First-principles data

## TaNbRu2 (P4/mmm)
MACE-MPA-0 (machine-learned potential) results
E_f: -0.28 eV/atom

## CdZnS2 (P-4m2), biaxial ε∥ = +2.4%, (001) plane
GW (G0W0 from PBE) results
theoretical Eg (direct): 2.402 eV

## MgZnO2 (P4/mmm), +2.4% (110) biaxial strain, out-of-plane dimension fixed
HSE06 hybrid DFT results
theoretical Eg (direct): 4.178 eV
experiment: MgZnO2 (alloy, P63mc): band gap 4.5 eV (film)

## GaAlBAs3 (P3m1), biaxial ε∥ = +2%, (11-20) plane
DFT-LDA results
ΔE vs. the undeformed cell: 9.206 meV atom⁻¹
average in-plane stress (tensile positive): 3.669 GPa

## B2 ruthenium aluminide (Pm-3m)
r2SCAN meta-GGA results
atomic volume: 13.4 Å3/atom
experiment: volume 13.39 Å³/atom (diffraction)

## calcite-type zinc carbonate
DFT (PBE) results
remark: doubtful: it includes the strain energy of another functional's geometry
E_f: -1.41 eV/atom
experiment: formation enthalpy -194.2 kcal/mol (298 K)

## Ti2RuMo (P4/mmm)
PBE+SOC results
electronic DOS in a window of about ±0.2 eV centered on the Fermi energy: 0.793 states/eV per atom
⟨vF⟩: 4.798 10⁵ m/s

## D022-TiGa3 (I4/mmm)
rev-vdW-DF2 results
E_f: -0.38 eV/atom

## alpha-magnesium metal, biaxial ε∥ = +3%, (0001) plane
DFT (PBEsol) results
remark: doubtful
ΔE vs. the undeformed cell: 9.441 meV atom⁻¹

## marcasite-type ruthenium diarsenide (Pnnm), biaxial ε∥ = -0.75%, (100) plane
DFT (PBEsol) results
atomic volume: 16.4 Å3/atom
experiment: unstrained RuAs2 (Pnnm): volume 16.61 Å³/atom (diffraction)

## TiRu3Al2 (P-3m1)
DFT (PBEsol) results
E_f: -0.72 eV/atom

## GaBNP (P3m1), +3% (0001) biaxial strain, out-of-plane dimension fixed
revPBE results
directional harmonic mean hole mass ⟨1/mh*⟩⁻¹: 0.380 m_0

## TiHfCN (P3m1)
revTPSS results
theoretical band gap Eg: 0.00 eV

## B2 MgAg (Pm-3m)
DFT-LDA results
remark: without LO-TO splitting
highest optical phonon frequency at Γ: 216 cm-1

## CsAu (cesium auride) (Pm-3m)
MACE-MPA-0 (machine-learned potential) results
atomic volume: 42.1 Å3/atom
experiment: volume 38.60 Å³/atom (293 K, diffraction)

## TaRuAl2 (I-4m2)
DFT (PBEsol) results
remark: without LO-TO splitting
highest optical phonon frequency at Γ: 360 cm-1

## NbRu3Al2 (P-3m1)
r2SCAN meta-GGA results
remark: without LO-TO splitting
highest optical phonon frequency at Γ: 329 cm-1

## In2GaN3 (P-3m1), biaxial ε∥ = +1%, (0001) plane
DFT (PBEsol) results
atomic volume: 11.6 Å3/atom

## Si2GeSn (Pmm2), biaxial ε∥ = +1.5%, (001) plane
PET-OMAD-S (machine-learned potential) results
atomic volume: 24.2 Å3/atom

## zincblende aluminum arsenide (F-43m), uniaxial [001] strain of -0.8%
revPBE results
ΔE vs. the undeformed cell: 0.347 meV atom⁻¹
uniaxial tensile stress (negative in compression): -0.577 GPa

## Na3AgBr4 (Pm-3m)
PET-OMAD-S (machine-learned potential) results
G_Hill: 12.80 GPa
modulus of elasticity (Hill average): 33.60 GPa
maximum phonon frequency at Γ (simulation cell): 164.8 cm-1
energy of mixing ΔE_mix (reference states: AgBr and NaBr, both in space group Fm-3m): 5.226 meV atom⁻¹
Hill-averaged Poisson ratio: 0.312
polycrystalline longitudinal elastic wave velocity vl: 3.364 km/s

## fluorite cadmium(II) fluoride (Fm-3m), biaxial ε∥ = +2.4%, (001) plane
WC results
theoretical Eg (direct): 3.304 eV
experiment: unstrained CdF2 (Fm-3m): smallest direct gap 8.4 eV

## InAlP2 (P-4m2), +1.6% axial strain along [110] at fixed cross-section
DFT (PBE) results
ΔE vs. the undeformed cell: 1.777 meV atom⁻¹
uniaxial tensile stress (negative in compression): 1.687 GPa

## AlBPSb (P3m1), 9 GPa
r2SCAN meta-GGA results
directional harmonic mean hole mass ⟨1/mh*⟩⁻¹: 0.297 m_0